* Na3Cl2I in P-3m1: LDA elastic constant C13 19.98 GPa, elastic constant C33 39.60 GPa, elastic constant C44 18.95 GPa
* WGeSi in Cm: SevenNet-0 (machine-learned potential) lowest optical phonon at the zone centre (negative if imaginary) 63.16 cm⁻¹
* cristobalite-type boron arsenate, +1.5% biaxial strain in the (001) plane: TPSS theoretical smallest direct gap 4.925 eV
* ordered Ba0.75Ca0.25Br2 in Pm-3m: PBE lowest optical phonon at the zone centre (negative if imaginary) -32.86 cm⁻¹, mean electronic relative permittivity 3.318, long-wavelength refractive index (mean over directions) 1.821, birefringence (extraordinary less ordinary index) 0.000
* MoN in P63/mmc, +2.4% uniaxial strain along [0001], other dimensions held: PBEsol energy relative to the unstrained cell 13.51 meV/atom, uniaxial stress, positive in tension 18.08 GPa
* PbSiGe2 in P3m1, on the lattice of SnSiGe2: PBEsol mean distance to the nearest neighbour 2.470 Å, mean distance from the Pb site to its 4 nearest neighbours 2.609 Å
* niobium disulfide, 2D sheet: SevenNet-l3i5 (machine-learned potential) (remark: without LO-TO splitting) highest zone-center phonon frequency 350 cm⁻¹
* ordered Hf0.75Zr0.25Se1.75Te0.25, 2D sheet, +4.8% biaxial strain in its plane: PBEsol mean distance to the nearest neighbour 2.701 Å, height between the outermost atoms 3.298 Å, shortest distance from Hf to its first shell of neighbours 2.672 Å, longest distance from Hf to its first shell of neighbours 2.919 Å
* CsLiAu2Cl6 in I-4m2, at 1.5 GPa: PBEsol volume 26.0 Å³ per atom
* ordered YSc0.5In0.5N2 in Cm, -1.5% uniaxial strain along [100]: PBE hole mass (harmonic mean over directions) 0.616 m_e, energy relative to the unstrained cell 2.802 meV/atom, uniaxial stress, positive in tension -4.281 GPa
* zinc-blende indium phosphide in F-43m, -0.75% uniaxial strain along [110]: Vashishta (force field) volume 25.2 Å³ per atom [observed: unstrained InP (F-43m): volume = 25.27 Å³/atom (diffraction)]
* AlB5N6 in P-62m, -3% uniaxial strain along [1-100]: PBE+D3(BJ) theoretical band gap 3.77 eV
* γ-MoC in P-6m2, +0.75% shear strain between [1-100] and [11-20]: PBE mean distance to the nearest neighbour 2.197 Å, shortest distance from Mo to its first shell of neighbours 2.197 Å, longest distance from Mo to its first shell of neighbours 2.201 Å
* ordered Ta0.5Nb0.5N in P3m1: SevenNet-0 (machine-learned potential) volume 13.3 Å³ per atom
* ZrTaMoSi6 in P2: r²SCAN volume 14.7 Å³ per atom
* ordered MoS0.25Se0.25Te1.5, 2D sheet, -1.5% biaxial strain in its plane: PET-MAD-S 1.6 (machine-learned potential) energy relative to the unstrained cell 4.766 meV/atom, mean in-plane stress, positive in tension -2.955 N/m
* β-Fe2PO5 in I41/amd, -0.8% uniaxial strain along [001]: MACE-MPA-0 (machine-learned potential) energy relative to the unstrained cell 0.336 meV/atom, uniaxial stress, positive in tension -1.146 GPa
* Ag3Sb in Pm-3m: optB88-vdW bulk modulus 85 GPa
* spinel CuV2S4, at 3 GPa: vdW-DF-cx (remark: doubtful: the run may have ended in a false, metastable or unconverged electronic or spin state) density of states within about 0.4 eV of the Fermi level 0.861 states/eV per atom, spin polarisation near the Fermi level 46.79 %, largest spin moment on one atom 1.078 μB
* ZnSnO2 in P4mm: r2SCAN+rVV10 theoretical band gap 1.78 eV
* WS2, sheet, +3% biaxial strain in its plane: LDA mean distance to the nearest neighbour 2.403 Å, height between the outermost atoms 3.051 Å, shortest distance from W to its first shell of neighbours 2.403 Å, longest distance from W to its first shell of neighbours 2.403 Å
* R8 silicon in R-3, at 7.5 GPa: PET-OMAD-S (machine-learned potential) lowest optical phonon at the zone centre (negative if imaginary) 46.14 cm⁻¹
* ordered BeIr2Ga0.5Al0.5 in R-3m, -0.8% biaxial strain in the (0001) plane: LDA theoretical band gap 0.00 eV
* potassium metaantimonate in Pnma, +1.2% biaxial strain in the (100) plane: r²SCAN theoretical smallest direct gap 0.246 eV